Simulation summary

When Na2LiAsSe4 (I-4, no. 82) is calculated with hybrid DFT (HSE06), the lowest photon energy hν with α ≥ 10 μm⁻¹ is 3.222 eV, the optical reflectivity at a wavelength of 589 nm is 17.00 %, the real part of the complex refractive index at 589 nm is 2.403, the imaginary part of the refractive index at 589 nm is 0.005, the real part of the complex refractive index at 193 nm is 2.293 and the imaginary part of the refractive index at 193 nm is 1.486. We ran hybrid DFT (HSE06) on Cs2SnClBr5 (I4mm) (remark: doubtful) and found that its directional harmonic mean hole mass ⟨1/mh*⟩⁻¹ is 1.367 m_0. When β-V2O5 (biaxially strained by +2% in the (001) plane) is calculated with r2SCAN+D3(BJ), the longest V–neighbour distance in the first coordination sphere is 1.886 Å and the strain perpendicular to the (001) plane is -2.135 %. We ran AM05 on Pb2CdSnSe4 (Cmmm, no. 65) and found that its computed energy band gap is 0.00 eV. When Na2CdSnSSe3 (Cm, no. 8) is calculated with DFT (r2SCAN) (remark: without LO-TO splitting), the highest-frequency Γ mode without LO–TO splitting is 325 cm-1. When Fe2Co3PdNi2 (Cmmm) is calculated with DFT (LDA), the density of states N(E) averaged over approximately EF ± 0.2 eV is 0.874 states/eV per atom, the spin polarization near EF is -47.71 %, the Hill-averaged shear modulus GH is 112.0 GPa, the Young's modulus E in the Hill approximation is 292.2 GPa, the maximum local spin moment is 2.647 Bohr magnetons and the magneto-crystalline anisotropy energy per atom (positive values indicate an easy axis) is 0.004 meV/atom. When CaS2C2O6F6 (R-3) is calculated with r2SCAN+D3(BJ) (remark: doubtful: it includes the strain energy of another functional's geometry), the ΔEf is -1.85 eV atom⁻¹. We ran rMS-RPBEl on BaTi2HfO6 (P4/mmm, no. 123) (remark: doubtful: it includes the strain energy of another functional's geometry) and found that its ΔEf is -2.53 eV atom⁻¹. We ran MGGAC on Mg2PbZnTe4 (Cm, no. 8) and found that its directional harmonic mean hole mass ⟨1/mh*⟩⁻¹ is 0.580 m_0. We ran HISS on ZrPt2Ni (I4/mmm) and found that its density of states N(E) averaged over approximately EF ± 0.2 eV is 0.283 states/eV per atom, its average Fermi velocity is 6.535 10⁵ m/s, its Hill-averaged shear modulus GH is 99.87 GPa, its Young's modulus E in the Hill approximation is 261.9 GPa, its elastic stiffness constant C11 is 309.4 GPa and its elastic stiffness constant C12 is 191.3 GPa. We ran RS-DDH on Cs2ZnI4 (P2_1/m, no. 11) (using the Cs2CdI4 cell parameters) and found that its computed energy band gap is 5.35 eV. When Zr4HfSiN2 (P-6m2, no. 187) (using the Ti4HfSiN2 cell parameters) is calculated with DFT (r2SCAN), the incompressibility is 307 GPa. We ran MS-PBEl on NiTa2F12 (P-1, no. 2) and found that its magnetic moment is 0.13 μB per atom. When Ba2LuWO6 (P4/mmm, no. 123) (33% unlike-species pairs, P4/mmm ordering) is calculated with MS0 (remark: doubtful: it includes the strain energy of another functional's geometry), the relative energy vs. Fm-3m ordering is 99.20 meV/atom. We ran DFT (r2SCAN) on YAlGeO5 (Pbam) (+3% biaxial strain in the (010) plane) and found that its computed Eg^dir is 4.557 eV. When SnSi3S8 (C2) (on the lattice of SnSi3Se8) is calculated with revTPSS, the computed energy band gap is 2.57 eV. We ran hybrid DFT (HSE06) on Li2HgSnS2Se2 (Fmm2, no. 42) and found that its atomic volume is 24.5 Å³ per atom. When Zn3SeTe2 (Cc, no. 9) is calculated with TASK, the directional harmonic mean hole mass ⟨1/mh*⟩⁻¹ is 0.290 m_0. When Pd5AuBi (P4/mmm, no. 123) is calculated with MS-PBEl, the atomic volume is 17.4 Å³ per atom. When Ba2Ir2Al7Tl (P2/m, no. 10) is calculated with DFT-PBEsol, the lowest zone-centre optic mode frequency (negative when imaginary) is 31.53 cm-1. When CdAl4Sb4Se (R3m, no. 160) (uniaxial strain ε = +2.4% along [11-20]) is calculated with hybrid DFT (HSE06), the atomic volume is 29.6 Å³ per atom. When PbSnZnSe3 (I4mm, no. 107) is calculated with WC, the atomic volume is 25.4 Å³ per atom. When Ta12NiRh3 (Fm-3) is calculated with DFT (r2SCAN), the atomic volume is 16.8 Å³ per atom. When AlScPt2Ga2 (P-3m1) is calculated with SCAN, the computed energy band gap is 0.00 eV. When FeZnPb2O6 (R3, no. 146) (uniaxial strain ε = +1.5% along [0001]) is calculated with DFT-PBEsol, the density of states N(E) averaged over approximately EF ± 0.2 eV is 0.243 states/eV per atom, the spin polarization near EF is -42.15 %, the maximum local spin moment is 3.642 Bohr magnetons, the strain energy per atom is 0.904 meV/atom and the uniaxial stress σ (positive in tension) is 1.793 GPa. In the lab, Bi2Se3O10 (C2/c) shows b = 7.438 Å (single crystal, 173 K, single-crystal X-ray diffraction, on the paper's own axes). We ran DFT (r2SCAN) on Bi2Se3O10 (C2/c) and found that its a is 15.96 Å, its b-axis lattice constant is 7.554 Å, its c lattice constant is 8.079 Å, its theoretical density is 6.029 g/cm^3, its mean distance to the closest neighbouring atom is 1.767 Å and its cell angle beta (conventional cell) is 112.8 °. We ran revTPSS on CrMo3C2N2 (P-6m2, no. 187) and found that its density of states N(E) averaged over approximately EF ± 0.2 eV is 0.382 states/eV per atom. We ran DFT-PBEsol on UNi4In (F-43m, no. 216) (uniaxial strain ε = +1% along [110]) and found that its atomic volume is 13.9 Å³ per atom. We ran DFT (r2SCAN) on FeAlSn (I4mm, no. 107) (using the FeAlGe cell parameters) and found that its incompressibility is 268 GPa. Measurements on unstrained Mg2GeO4 (Fd-3m) find a volume of 10.01 Å³/atom (diffraction). When Mg2GeO4 (I-42d, no. 122) (biaxially strained by +1.5% in the (001) plane) is calculated with hybrid DFT (HSE06), the atomic volume is 12.3 Å³ per atom. We ran DFT (LDA) on TlHF2 (R-3m, no. 166) and found that its me* is 0.54 m_0. We ran DFT-PBEsol on ordered Mn3Si1.5Ge0.5 (R3m, no. 160) (at a pressure of 3 GPa) and found that its density of states N(E) averaged over approximately EF ± 0.2 eV is 0.941 states/eV per atom, its spin polarization near EF is 62.59 % and its maximum local spin moment is 0.982 Bohr magnetons.